Computed values

In experiments on La2MgTiO6 (P21/c), the volume is 12.10 Å³/atom (diffraction). We ran LAK on double perovskite La2MgTiO6 and found that its volume is 12 Å³ per atom.